Simulation summary

1. rhombohedral Sc2PC [R-3m]: HSE06 compression modulus 125 GPa
2. trigonal Mg2Cd2SSe3 [P3m1]: HSE06 computed band gap 2.3 eV
3. chalcopyrite CuGaSe2: PBEsol (remark: doubtful: the gap is so narrow that the bands may be crossed or inverted) computed band gap 0.1 eV [expt.: band gap = 1.6 eV]
4. trigonal PbZn2SeTe2 [P3m1]: optB86b-vdW (remark: doubtful: it includes the strain energy of another functional's geometry) formation energy per atom -0.3 eV/atom
5. orthorhombic La2Ag2Al [Immm], on the lattice of Ca2Ag2Al: SevenNet-0 (machine-learned potential) (remark: without LO-TO splitting) highest-frequency Γ mode without LO–TO splitting 248 cm⁻¹
6. tetragonal ZrIr2Ni [P4/mmm]: BEEF-vdW formation energy per atom -0.6 eV/atom
7. palmierite-type Ba3Nb2O8 [R-3m]: PBEsol lowest Γ-point phonon frequency excluding acoustic modes (imaginary reported as negative) -60.20 cm⁻¹
8. orthorhombic AlBNP [Pmc21], -1.5% biaxial strain in the (100) plane: HSE06 computed band gap 1.6 eV
9. SrSnTeO6 [P312]: PBEsol compression modulus 95 GPa
10. monoclinic NaC2Se2 [C2/m]: AM05 (remark: without LO-TO splitting) highest-frequency Γ mode without LO–TO splitting 1419 cm⁻¹
11. cubic FrCsTiCl6 [F-43m]: r2SCAN me* 3.13 mₑ
12. rhombohedral Ba2IrCu [R3m]: LDA computed band gap 0.0 eV
13. L12 CrPd3, +6.75% shear strain between [110] and [001]: HSEsol (remark: not the ground state) lowest Γ-point phonon frequency excluding acoustic modes (imaginary reported as negative) 125.7 cm⁻¹
14. tetragonal Zn2SiO4 [I-42m]: LDA lowest Γ-point phonon frequency excluding acoustic modes (imaginary reported as negative) 145.6 cm⁻¹
15. SrTiSb [I4/mmm], +1% biaxial strain in the (110) plane, other dimensions held: HSE06 lowest Γ-point phonon frequency excluding acoustic modes (imaginary reported as negative) 80.39 cm⁻¹
16. rhombohedral ordered Ge0.375Si0.625 [R3m], on the lattice of Sn3Si5: MACE-MPA-0 (machine-learned potential) (remark: without LO-TO splitting) highest-frequency Γ mode without LO–TO splitting 368 cm⁻¹
17. hexagonal ZrVB4 [P6/mmm], 1 + 1 superlattice: HSE06 computed band gap 0.0 eV
18. tetragonal BaInGa3 [I-4m2], +1% biaxial strain in the (001) plane: PET-MAD-S 1.6 (machine-learned potential) atomic volume 24 Å3/atom
19. BiTaO4 [Cmc21]: vdW-DF formation energy per atom -2.4 eV/atom
20. rhombohedral Ca3N2 [R-3c]: r2SCAN static relative permittivity 15
21. rhombohedral FeSi [R-3m]: PET-OMAD-S (machine-learned potential) atomic volume 10 Å3/atom
22. TiNbAl4 [Amm2]: PBEsol room-temperature resistivity 17 uOhm cm
23. Si2CN4 [Aea2], -0.5% biaxial strain in the (001) plane: r2SCAN lattice parameter a 5.441 Å, b lattice parameter 13.86 Å, cell parameter along the c axis 4.858 Å, D_calc 2.253 g/cm3, average nearest-neighbour interatomic distance 1.487 Å, d_min(Si–first shell) 1.684 Å [expt.: Si2CN4 (Aea2): a = 5.44, b = 13.58, c = 4.81 Å (powder, diffraction, on the paper's own axes)]
24. trigonal SnGeSi4 [P3m1]: sX-LDA N(E) within ~0.4 eV of EF 0.071 states/eV per atom
25. hexagonal ScZn3 [P63/mmc]: PBEsol phonon contribution to the basal-plane electrical resistivity at 300 K 24.15 uOhm cm, c-axis ρe-ph at 300 K 19.27 uOhm cm, e-ph coupling constant 0.379, electron mean free path λ (300 K) 6.264 nm
26. triclinic AuPbAsO4 [P-1]: PBEsol computed minimum vertical band gap 2.001 eV
27. cubic NbRhGe [F-43m], +0.5% uniaxial strain along [110]: HSE06 computed band gap 1.3 eV
28. trigonal Co2Al3 [P-3m1]: PBEsol N(E) within ~0.2 eV of EF 0.781 states/eV per atom, G_VRH 84.79 GPa, E_VRH 214.0 GPa, elastic modulus C11 259.4 GPa, elastic modulus C12 107.2 GPa, elastic modulus C13 76.37 GPa
29. FeRu3Pt4 [I4/mmm]: r2SCAN (remark: not the ground state; doubtful: a missing or small moment may come from starting with too little spin, or none) energy relative to the composition-weighted average of FePt and RuPt in their P4/mmm forms -7.825 meV atom⁻¹
30. Ir2Pt [I4/mmm]: HSE06 formation energy per atom 0.1 eV/atom
31. V2AgCu [P4mm]: PET-MAD-S 1.6 (machine-learned potential) formation energy per atom 0.2 eV/atom
32. cubic ScNi4In [F-43m]: N12 N(E) within ~0.2 eV of EF 0.709 states/eV per atom